DFT results

Ag1 Ga1 Te2 (space group I-42d, no. 122)
functional: DFT-r2SCAN
average volume per atom: 31 A^3/atom
measured: volume 29.51 Å³/atom (diffraction)

Ni1 Si2 Zr1 (010) (space group Pmn21, no. 31), slab thickness = 11.4 Å
functional: DFT-PBE
electron work function: 3.4 eV

B2 CsBr, v_Cs^{0} center, periodic cell with 32 atoms
functional: DFT-PBEsol
remark: doubtful
net spin magnetization integrated over the cell: 0.258 Bohr magnetons
max. atomic spin moment ms: 0.011 Bohr magnetons

MoGe2 (space group Pnma)
functional: optB86b-vdW
N(E) within ~0.4 eV of EF: 0.142 states/eV per atom